Simulation summary

At the PET-OMAD-S (machine-learned potential) level, B2NP (P3m1, No. 156) shows a compression modulus of 217 GPa.
At the MACE-MPA-0 (machine-learned potential) level, Al3RuNb2 (P6_3/mmc, No. 194) shows a modulus of rigidity (Hill average) of 70.76 GPa, an E_Hill of 182.1 GPa, a c11 of 229.0 GPa, a c12 of 88.74 GPa, a c13 of 102.2 GPa and a c33 of 238.8 GPa.
According to OFR2, Au3PdTa2 (P4mm, No. 99) has a volume of 17 A^3/atom.
According to PET-MAD-S 1.6 (machine-learned potential), zinc sulfide (ZnS) (P3m1, No. 156) (biaxial ε_∥ = -1%, (10-10) plane) has a volume of 19 A^3/atom. Experiment gives unstrained ZnS (10-layer polytype, P63mc) a volume of 19.76 Å³/atom (diffraction).
At the MACE-MPA-0+D3(BJ) (machine-learned potential) level, Zn2PbCs2Te4 (C2/m, No. 12) shows a lowest optical phonon frequency at Γ (imaginary shown as negative) of 34.31 cm⁻¹.
According to DFT (LDA), geikielite (magnesium titanate) has a computed E_g^dir of 3.573 eV. Experiment gives it a band gap of 3.7 eV (298 K).
According to SG4, K3H2F (Immm, No. 71) has a volume of 21 A^3/atom.
At the r2SCAN+rVV10 level, SnPb5S5Te (P3m1, No. 156) (-3% biaxial strain parallel to (11-20), zero out-of-plane strain) shows a lowest optical phonon frequency at Γ (imaginary shown as negative) of 25.88 cm⁻¹.
At the DFT (LDA) level, wurtzite-derived Zn2PN3 (-2% [100] uniaxial strain) shows a computed E_g^dir of 3.854 eV.
According to rigid-ion Morse (force field), Mg2SnO4 (Pbam) has a volume of 11 A^3/atom.
At the DFT-PBEsol level, Ca5SeS3Te (Cm, No. 8) shows a lowest optical phonon frequency at Γ (imaginary shown as negative) of 77.78 cm⁻¹, an ε_∞ (isotropic average) of 5.706 and a long-wavelength refractive index n_∞ averaged over polarisation directions of 2.389.
According to DFT-PBEsol, GaIn2N2As (P3m1, No. 156) has a ΔH_f of 0.0 eV per atom.
At the DFT-PBEsol level, AlZnCa4 (P4/mmm, No. 123) shows a ΔH_f of -0.2 eV per atom.
At the DFT (r2SCAN) level, Nb2Ta (C2/m) (remark: without LO-TO splitting) shows a maximum zone-center phonon frequency (no LO-TO splitting) of 191 cm⁻¹.
According to PBEsol+SOC, MoHf2Sb (P4/mmm, No. 123) has a near-Fermi-level density of states (DOS, window half-width ≈ 0.2 eV) of 0.720 states/eV per atom.
At the hybrid DFT (HSE06) level, C15 Cr2Ti (biaxial ε_∥ = +1.5%, (001) plane) (remark: without LO-TO splitting) shows a maximum zone-center phonon frequency (no LO-TO splitting) of 399 cm⁻¹.